Simulation summary

AgPt5F28 [#2]
functional: r²SCAN
modulus of rigidity: 4 GPa
Young modulus: 10 GPa

CsRbGd2O4 [#187]
functional: r²SCAN
modulus of rigidity: 43 GPa
Young modulus: 109 GPa

Sc3Nb2C4 [#166]
functional: r²SCAN
E_form: -0.73 eV atom⁻¹

Sr5NiPd3Zn [Cmc21]
functional: r²SCAN
E_form: -0.41 eV atom⁻¹

Cu2TiO3 [Pccm], ion: O, by: vacancy, directions: 1
functional: r²SCAN+U (on a learned potential's structures, which DFT didn't relax again where its forces were small, with any size correction from that potential's own relaxations)
remark: here with no correction for the supercell's size
O vacancy migration barrier along the lowest-energy path: 0.16 eV

Li2Ru4Ga2Al3 [I4/mmm]
functional: r²SCAN+rVV10
modulus of rigidity: 72 GPa
Young modulus: 169 GPa

Sc2Co3Ga [#164]
functional: r²SCAN
mean atomic volume: 14.0 A^3/atom

LaMoO4 [Cmc21]
functional: r²SCAN
theoretical density: 6.22 g/cm3
ΔE vs. competing phases: 26 meV per atom
cohesive energy: 6.37 eV atom⁻¹
N(EF): 0.22 per eV per atom

Na2ThP2 [#164]
functional: r²SCAN
E_form: -1.05 eV atom⁻¹

neodymium oxychloride (NdOCl) [#129]
functional: HSE06
remark: 4f levels left out
calculated band gap: 6.15 eV
lab value: NdOCl (P4/nmm): band gap = 4.57 eV (nanostructure)

TiCl2 [P63/mmc]
functional: r²SCAN+D4
modulus of rigidity: 20 GPa
Young modulus: 48 GPa

(20-21) MnRhP surface [#189], same orientation, cut at a different position
functional: r²SCAN
surface energy: 1.41 J m⁻²